First-principles data

DFT-PBEsol gives an Au-for-Cu substitution in Al1 Cu1 Mo3 Nb3 (R3) (1 of 4 replaced) a density of states within about 0.4 eV of the Fermi level of 1.056 states/eV per atom. HSE06+D3(BJ) predicts that a 2D slab of O3 Sn2 Zn1 (Pmn21) (2-layer slab) has an ionization energy of 5.4 eV. DFT-PBEsol predicts that H2 Hf2 Pd1 (I4/mmm) has a density of states within about 0.4 eV of the Fermi level of 0.587 states/eV per atom. r²SCAN+rVV10 gives a neutral vacant O site (next to 1 Nb and 1 W) in Ir1 Nb1 O9 W1 (P3) (calculated in a cell of 36 atoms) a density of states within about 0.4 eV of the Fermi level of 0.339 states/eV per atom. vdW-DF3-opt1 predicts that a (010)-oriented surface of Pb5 S6 Sn1 (C2/m) (film thickness 12.5 Å) (remark: doubtful: it includes the strain energy of another functional's geometry) has a surface energy of 0.5 J/m². hybrid DFT (HSE06) predicts that a (101) slab of Au1 In4 Rh1 (thickness ≈ 7 Å, indexed as {111} in the underlying cubic cell, Ga substituted for the outermost In) has a work function of 4.1 eV. r²SCAN+rVV10 gives a neutral vacant B site in B2 Co1 Cr2 (P4/mbm) (40-atom simulation cell, with respect to the elemental phases) a formation energy of 2.0 eV. r²SCAN+SOC gives a (100)-oriented surface of Nb2 S1 (C2/m) (film thickness 6.8 Å) a density of states within about 0.2 eV of the Fermi level of 0.586 states/eV per atom. DFT (LDA) gives Ba3 Li1 O9 Ta2 (P-3m1) a density of states within about 0.4 eV of the Fermi level of 0.618 states/eV per atom. hybrid DFT (HSE06) gives a (100)-oriented surface of Co2 Ge2 Zr1 (I4/mmm) (film thickness 5.7 Å) (remark: doubtful: it includes the strain energy of another functional's geometry) a surface energy of 2.4 J/m². DFT (LDA) gives the (110) surface of TiCo2Al3 (P4/mmm) (9.9 Å film) a work function of 4.6 eV. r²SCAN+SOC predicts that a Zr-for-Al substitution (6-fold site) in Al3 Cu2 (P-3m1) (1 of 27 replaced) has a density of states within about 0.4 eV of the Fermi level of 0.296 states/eV per atom. PET-OMat-S (machine-learned potential) predicts that a Sb-for-Ge substitution in Al1 Fe2 Ge1 (Fm-3m) (1 of 8 replaced) has a substitution energy of 0.9 eV. DD-RSH-CAM predicts that Na2 O2 Zn1 (P21/c) has a theoretical widest gap near the Fermi level of 5.010 eV and a theoretical gap between filled and empty levels of 5.010 eV. HISS predicts that a (110)-oriented surface of Al1 C2 Hf1 (P4/mmm) (film thickness 11.3 Å) has a density of states within about 0.2 eV of the Fermi level of 0.477 states/eV per atom. hybrid DFT (HSE06) predicts that Rh substituting for Fe in FeSi4P4 (P1) (1 in 4) has a theoretical widest gap near the Fermi level of 1.803 eV and a theoretical gap between filled and empty levels of 0.000 eV. Measurements on undoped FeSi4P4 (P1) find a band gap of 1.18 eV (powder, diffuse reflectance). PET-OMat-S (machine-learned potential) predicts that Au substituting for In (4-fold site) in In3S4 (I41/amd) (1 in 12) has a substitution energy of -0.1 eV. DFT (r2SCAN) predicts that Y substituting for Sc (site 1 of 4) in Sc9ZrIn2 (P4/mmm) (1 in 18) has a substitution energy of 0.3 eV. r²SCAN+D3(BJ) gives a (100)-oriented surface of Al2 Ir2 La1 (P4/nmm) (film thickness 6.4 Å) a density of states within about 0.2 eV of the Fermi level of 0.563 states/eV per atom. HSE03 predicts that Mo2 N4 Nb1 Ti1 (P-6m2) has a density of states within about 0.4 eV of the Fermi level of 0.318 states/eV per atom. DFT (r2SCAN) predicts that Be substituting for Si in Co3Si (P63/mmc) (1 in 6) has a spin polarisation near the Fermi level of -61.89 % and a largest spin moment on one atom of 1.683 μB. r²SCAN+SOC predicts that a Zr-for-Nb substitution (8-fold site) in Nb5 W4 (I4/mmm) (1 of 15 replaced) has a density of states within about 0.4 eV of the Fermi level of 0.824 states/eV per atom. DD-r²SCANH predicts that a Ga-for-Sc substitution in O4 Sc2 Zn1 (Fd-3m) (1 of 8 replaced) has a theoretical widest gap near the Fermi level of 6.051 eV and a theoretical gap between filled and empty levels of 6.051 eV. DFT-PBEsol gives Ge1 Se6 Si1 Sn1 (C2) a volume of 27 Å³ per atom. DFT-PBEsol gives Ge5 Si1 (C2/m) a bulk modulus of 73 GPa. DFT-PBEsol predicts that Co4 Cu1 Pt2 (R-3m) (remark: without LO-TO splitting) has a highest zone-center phonon of 296 cm⁻¹. hybrid DFT (HSE06) predicts that the (110) surface of Pd8Sn (I4/mmm) (5.9 Å film) has a theoretical band gap of 0.0 eV. hybrid DFT (HSE06) gives the (110) surface of Y2CuGa (Fm-3m) (9.9 Å film) a theoretical band gap of 0.0 eV. DFT (r2SCAN) predicts that Ir1 Mn1 Sn1 (F-43m) has a magnetic moment of 1.3 μB per atom. DFT (r2SCAN) predicts that S substituting for As in Cs3Li3As2 (R-3m) (1 in 8) (remark: doubtful: it includes the strain energy of another functional's geometry) has a substitution energy of -0.8 eV. DFT (r2SCAN) predicts that a neutral Hg vacancy (site 4 of 4) in Mg2CdHg4Te7 (R3m) (42-atom cell) has a mean outward shift of the defect site's first shell of neighbours of -0.233 Å and a largest shift of a host atom of 0.245 Å. MACE-MPA-0 (machine-learned potential) gives VW2CN2 (P-6m2) a shear modulus (Hill average) of 135.4 GPa, a Young's modulus (Hill average) of 358.2 GPa, an elastic constant C11 of 540.0 GPa, an elastic constant C12 of 246.3 GPa, an elastic constant C13 of 214.0 GPa and an elastic constant C33 of 614.7 GPa.